Computed values

Within PBEsol, PdPt<sub>5</sub>Ag<sub>2</sub> [#71] (-0.8% uniaxial strain along [001]) is found to have a volume per atom of 15 Å³/atom. Within vdW-DF3-opt1, PdNiSn<sub>4</sub> [#123] (at 4 GPa) is found to have a volume per atom of 20 Å³/atom. NiCuSb<sub>2</sub> [#164] (+2% biaxial strain in the (11-20) plane) was studied in rev-vdW-DF2, where its volume per atom equals 20 Å³/atom. Measurements on unstrained NiCuSb2 (P-3m1) find a volume of 18.26 Å³/atom (diffraction). Ga<sub>3</sub>AlN<sub>4</sub> [#121] (-1.2% biaxial strain in the (001) plane) was studied in GFN1-xTB (tight binding), where its volume per atom equals 13 Å³/atom. YSn [#63] was studied in PBEsol, where its volume per atom equals 27 Å³/atom. WC-type NbN was studied in r²SCAN, where its volume per atom equals 11 Å³/atom. In experiments on it, the volume is 10.44 Å³/atom (diffraction). CsKH<sub>2</sub>O<sub>2</sub> [#1] was studied in r²SCAN, where its volume per atom equals 17 Å³/atom. Mg<sub>2</sub>NBr [#160] was studied in PBEsol, where its volume per atom equals 15 Å³/atom. In<sub>5</sub>GaAs<sub>2</sub>Sb<sub>4</sub> [#8] was studied in PBEsol, where its volume per atom equals 31 Å³/atom. Ga<sub>2</sub>AlP<sub>2</sub>As [#8] was studied in GFN1-xTB (tight binding), where its volume per atom equals 22 Å³/atom. WF5 [C2/c] was studied in r²SCAN+rVV10, where its volume per atom equals 13 Å³/atom. CaS<sub>3</sub> [#41] was studied in LDA, where its volume per atom equals 20 Å³/atom. TaMo [#38] was studied in PBEsol, where its volume per atom equals 16 Å³/atom. Ca2NiRh [Immm] was studied in PBEsol, where its volume per atom equals 19 Å³/atom. Within HSE06, Pb3CdTe4 [C2/m] is found to have a volume per atom of 33 Å³/atom. Within r²SCAN, MgZn<sub>2</sub>O<sub>3</sub> [#156] is found to have a volume per atom of 12 Å³/atom. Within AM05, Cu<sub>4</sub>SnGeS<sub>6</sub> [#8] is found to have a volume per atom of 19 Å³/atom. Within r²SCAN+rVV10, NbPtS<sub>3</sub>Se [#156] is found to have a volume per atom of 20 Å³/atom. W<sub>4</sub>VC<sub>5</sub> [#187] was studied in PBEsol, where its volume per atom equals 10 Å³/atom. Within SG4, TiW4 [I4/m] is found to have a volume per atom of 16 Å³/atom. Within PET-OMat-S (machine-learned potential), TaSi<sub>4</sub>C<sub>4</sub>Sn [#156] is found to have a volume per atom of 13 Å³/atom. Ra<sub>2</sub>LaFeO<sub>6</sub> [#225] was studied in r²SCAN (remark: not the ground state), where its volume per atom equals 15 Å³/atom. Within MACE-MPA-0 (machine-learned potential), AlB2-type YB2 [P6/mmm] is found to have a volume per atom of 12 Å³/atom. In the lab, it shows a volume of 12.12 Å³/atom (diffraction). K<sub>2</sub>UO<sub>4</sub> [#139] was studied in MACE-MPA-0 (machine-learned potential), where its volume per atom equals 18 Å³/atom. In experiments on it, the volume is 17.62 Å³/atom (diffraction). LaYGe2 [Amm2] was studied in optPBE-vdW, where its volume per atom equals 25 Å³/atom. YScGa<sub>2</sub>N<sub>4</sub> [#12] was studied in r²SCAN, where its volume per atom equals 12 Å³/atom. Within r²SCAN, HgCdZn6Se8 [P-42m] is found to have a volume per atom of 24 Å³/atom. BaSr [#221] was studied in HSE06, where its volume per atom equals 62 Å³/atom. FeGe [Pm-3m] was studied in optB86b-vdW, where its volume per atom equals 12 Å³/atom. When FeGe (P213) is measured, the volume is 12.89 Å³/atom (diffraction). Within LDA, TaW<sub>2</sub>Mo [#71] (at 8 GPa) is found to have a volume per atom of 15 Å³/atom. Ca<sub>4</sub>LaY<sub>3</sub>Zn<sub>4</sub> [#8] was studied in r²SCAN+SOC, where its volume per atom equals 29 Å³/atom. Pt5AlP [P4/mmm] was studied in r²SCAN, where its volume per atom equals 15 Å³/atom.